Computed values

(13-41) rhombohedral Cu₇La₆Sb₈ surface [R3] | r2SCAN | surface energy γ 0.84 J/m^2
monoclinic Cs₂SH₂Se [Pm] | r2SCAN+rVV10 | heat of formation -0.89 eV per atom
monoclinic CuAl₂O₄H [P2₁/m], scheme: MBD-FI, parts: layers | HSE06 without dispersion (on r2SCAN+D4's structures) | HSE06 exfoliation energy without dispersion correction 77.0 meV Å⁻²
B-ditantalum pentoxide [C2/c] | PBEsol | volume 12.0 Å3/atom; vs experimental value: Ta2O5 (Pmmm): volume = 12.73 Å³/atom (diffraction)
tetragonal lithium nickel vanadate (LiNiVO₄) [P4₁22], gap: HSE06, wavelength: 589, thickness: 500 | r2SCAN+U with independent particles and HSE06's gap, at 589 nm | refractive index at 589 nm (for photon energies below the direct gap) 2.26 | birefringence at 589 nm (if below the direct band gap) 0.004
Li2CrO4 [R-3] | r2SCAN+U | bulk modulus B 50 GPa
(02-21) rhombohedral FeTcTi₂ surface [R-3m] | r2SCAN | surface energy γ 2.71 J/m^2
monoclinic YTm₂SiO₅N [Cc] | r2SCAN (remark: 4f levels left out) | theoretical bandgap energy 4.67 eV